{"compound": "Al2 Ga1 Sb3", "space_group": "P3m1, no. 156", "system": "(10-10) plane strained biaxially by +1.6%", "method": "r²SCAN+D3(BJ)-ATM+SOC", "volume [Å³ per atom]": 29.5}
{"compound": "Ti7NbN8", "space_group": "C2/m", "system": "-1% uniaxial strain along [100]", "method": "PET-OMAD-S (machine-learned potential)", "volume [Å³ per atom]": 9.4}
{"compound": "Mo1 O6 W1", "space_group": "Fm-3m, no. 225", "system": "(001) plane strained biaxially by +2%", "method": "PBEsol", "volume [Å³ per atom]": 14.2}
{"compound": "Al1 As4 Ga1 In2", "space_group": "Pm, no. 6", "system": "(100) plane strained biaxially by +1.5%", "method": "PBE", "volume [Å³ per atom]": 27.1}
{"compound": "epsilon-hafnium dihydride", "method": "LDA", "volume [Å³ per atom]": 8.3, "experiment": "volume 8.77 Å³/atom (diffraction)"}
{"compound": "Ga3 In1 N4", "space_group": "Pm, no. 6", "system": "under uniaxial strain of +1% in the [010] direction", "method": "PBE", "volume [Å³ per atom]": 12.8}
{"compound": "In3AlP4", "space_group": "Cm", "system": "-1.6% uniaxial strain along [001]", "method": "CHGNet 0.3.0 (machine-learned potential)", "volume [Å³ per atom]": 24.4}
{"compound": "Al2 As1 Sb1", "space_group": "R3m, no. 160", "system": "(10-10) plane strained biaxially by +1.6%", "method": "MACE-MPA-0+D3(BJ) (machine-learned potential)", "volume [Å³ per atom]": 25.9}
{"compound": "L12 PtCu3", "method": "PBEsol", "volume [Å³ per atom]": 12.4}
{"compound": "infinite-layer CaCuO2", "method": "WC", "volume [Å³ per atom]": 11.6}
{"compound": "rhombohedral nickel subsulfide", "system": "under uniaxial strain of -2.4% in the [11-20] direction", "method": "WC", "volume [Å³ per atom]": 12.8, "experiment": "unstrained Ni3S2 (R32): volume 13.50 Å³/atom (diffraction)"}
{"compound": "iron(III) tantalate", "space_group": "F222, no. 22", "method": "MACE-MPA-0 (machine-learned potential)", "volume [Å³ per atom]": 12.9}
{"compound": "Al1 La2 O6 Y1", "space_group": "P4/mmm, no. 123", "method": "PBE", "volume [Å³ per atom]": 13.6}
{"compound": "CdZnSSe", "space_group": "P3m1", "method": "MACE-MPA-0 (machine-learned potential)", "volume [Å³ per atom]": 24.9}
{"compound": "Al3 Ga3 In2 N8", "space_group": "Pm, no. 6", "system": "(001) plane strained biaxially by -1%", "method": "PBEsol", "volume [Å³ per atom]": 11.8}
{"compound": "Ba3 S6 W1", "space_group": "Fm-3m, no. 225", "system": "4.5 GPa", "method": "r2SCAN", "volume [Å³ per atom]": 27.0}
{"compound": "vacancy-ordered double perovskite rubidium hexaiodopalladate", "system": "under uniaxial strain of +1.5% in the [111] direction", "method": "PBEsol", "volume [Å³ per atom]": 37.7, "experiment": "unstrained Rb2PdI6 (Fm-3m): volume 38.87 Å³/atom (diffraction)"}
{"compound": "galena (lead sulfide)", "space_group": "Fm-3m, no. 225", "method": "r2SCAN", "volume [Å³ per atom]": 26.6, "experiment": "volume 26.06 Å³/atom (250 K, diffraction)"}
{"compound": "rutile SnO2", "space_group": "P42/mnm", "method": "PBEsol", "volume [Å³ per atom]": 12.2, "experiment": "volume 11.92 Å³/atom (diffraction)"}
{"compound": "Al2 Ga1 P3", "space_group": "Cm, no. 8", "method": "MACE-MPA-0 (machine-learned potential)", "volume [Å³ per atom]": 20.9}
{"compound": "Ag1 Ni2 Sn1", "space_group": "Fm-3m, no. 225", "system": "under uniaxial strain of +1.5% in the [111] direction", "method": "PET-MAD-S 1.6 (machine-learned potential)", "volume [Å³ per atom]": 14.6}
{"compound": "Ag1 Al1 Au4 La2", "space_group": "R-3m, no. 166", "method": "PBE", "volume [Å³ per atom]": 22.7}
{"compound": "AgSn2As2", "space_group": "R-3m", "method": "PBEsol", "volume [Å³ per atom]": 22.8}
{"compound": "Cu2 Ni2 Ru1", "space_group": "C2/m, no. 12", "system": "(100) plane strained biaxially by +1.5%", "method": "PBEsol", "volume [Å³ per atom]": 11.6}